Calculated properties

LuVO3 (Pnma), (100) surface, 5.5 Å film
functional: DFT (r2SCAN)
electron affinity: 3.05 eV

trigonal Li2PtBr6 (P-31m)
functional: rVV10
volume: 25.8 Å³/atom

SrS, (001)-oriented slab, approximately 15 Å thick, with Pb on the outermost Sr sites
functional: DFT-PBEsol
electron affinity: 3.42 eV

monoclinic HfNb2Mo8 (C2/m)
functional: HSEsol
density of states within about 0.4 eV of the Fermi level: 0.477 states/eV per atom

HfNbZn2 (P4/mmm), Ti substituting for Hf, 1 in 8
functional: DFT-PBEsol
density of states within about 0.4 eV of the Fermi level: 0.656 states/eV per atom

PtAl4Ge (P4/mmm), (101) surface, 13.8 Å film
functional: BLYP
density of states within about 0.2 eV of the Fermi level: 0.222 states/eV per atom

tetragonal BeCd2SeTe2 (I-4m2)
functional: rev-vdW-DF2
remark: doubtful: it includes the strain energy of another functional's geometry
energy of formation: -0.40 eV/atom

orthorhombic Mg4Co3RhSi2 (Amm2)
functional: hybrid DFT (HSE06)
remark: doubtful: it includes the strain energy of another functional's geometry
energy of mixing from Mg2Co2Si and Mg2Rh2Si in the P4/mbm structure: 6.888 meV/atom

inverse trirutile Cr2WO6
functional: DFT (r2SCAN)
remark: not the ground state
lattice constant a: 4.578 Å
lattice constant c: 8.886 Å
lab value: a = 4.583, c = 8.853 Å (4 K, neutron powder diffraction)

orthorhombic Zr3GeO8 (Fmm2), substitutional Br impurity at the O site (4-fold site), 1 out of 16
functional: hybrid DFT (HSE06)
lattice constant a: 5.128 Å
lattice constant c: 10.68 Å
mean distance from the doped site to its nearest neighbour: 2.503 Å
change in volume per atom: 6.852 %

cubic Ta3Mo (Fm-3m), neutral missing Ta atom (next to 8 Ta), in the tantalum-rich limit, using a cell of 32 atoms
functional: DFT-PBEsol
defect formation energy: 2.65 eV

tetragonal CsK2OsO4 (I-4m2), (100) surface, 16.0 Å thick film
functional: hybrid DFT (HSE06)
net moment: 0.12 μB/atom

rhombohedral Sc2C (R-3m), neutral native Sc interstitial, supercell of 36 atoms
functional: hybrid DFT (HSE06)
density of states within about 0.4 eV of the Fermi level: 0.374 states/eV per atom

tau-MnAl (P4/mmm)
functional: PBEsol+DMFT
largest lasting moment of a d shell in the paramagnet: 2.508 μB
largest instantaneous moment of a d shell: 2.928 μB

monoclinic Mg3YCu8 (Cm), neutral missing Cu atom (site 4 of 4), supercell of 36 atoms
functional: DFT (LDA)
density of states within about 0.4 eV of the Fermi level: 0.451 states/eV per atom

scheelite LuNbO4 (I41/a)
functional: MS1
hole mass (harmonic mean over directions): 2.075 m_e

monoclinic RbBeCl3 (C2/m), substitutional K impurity at the Rb site, 1 out of 6
functional: DFT (r2SCAN)
substitution energy: 0.14 eV

orthorhombic Ti2WMoS8 (Pmm2), neutral missing S atom (next to 2 Ti and 1 W), supercell of 24 atoms
functional: r2SCAN+D3(BJ)
density of states within about 0.4 eV of the Fermi level: 0.414 states/eV per atom

tetragonal Ag9Cu (P4/m)
functional: EAM (force field)
volume: 16.6 Å³/atom

tetragonal Hf2In5 (P4/mbm), (100) surface, 10.2 Å thick film
functional: DFT-PBEsol
work function: 3.84 eV

orthorhombic AgC2N3 (Pnma), substitutional Te impurity at the Ag site, 1 out of 8
functional: optPBE-vdW
computed widest gap near the Fermi level: 2.453 eV
computed gap between filled and empty levels: 0.000 eV

Ti3Cu2O (P4132), (001) surface, 8.3 Å film
functional: DFT (r2SCAN)
surface energy: 2.19 J/m2

tetragonal Ga2Al3As3Sb2 (I-4m2), (100) surface, 4.2 Å thick film
functional: DFT (r2SCAN)
ionization energy: 5.13 eV

trigonal Nb2Ru (P-3m1), (11-20) surface, 4.5 Å thick film
functional: MS-PBEl
density of states within about 0.2 eV of the Fermi level: 1.104 states/eV per atom